| compound | space group | theory | theoretical energy band gap [eV] | measured |
|---|---|---|---|---|
| KNaSi8 | P2/m | HSE06 | 0.3 | - |
| Ca4TiN4 | P-1, No. 2 | HSE06 | 2.5 | - |
| Cs8Co5O14 | P321, No. 150 | r2SCAN+U | 1.5 | - |
| Na2TlInF6 | Pc, No. 7 | r2SCAN | 4.9 | - |
| LiCuIn2Se4 | I-4, No. 82 | HSE06 | 1.6 | LiCuIn2Se4 (alloy, I-42d): band gap = 1.5 eV |
| LaSeI | R-3m, No. 166 | PBE | 2.5 | - |
| Cd3As2 | P42/nmc, No. 137 | HSE06 | 0.0 | Cd3As2 (I41/acd): optical gap = 0.2 eV (5 K, infrared reflectivity) |
| Li2Mg2Te3 | Immm, No. 71 | PBE | 1.2 | - |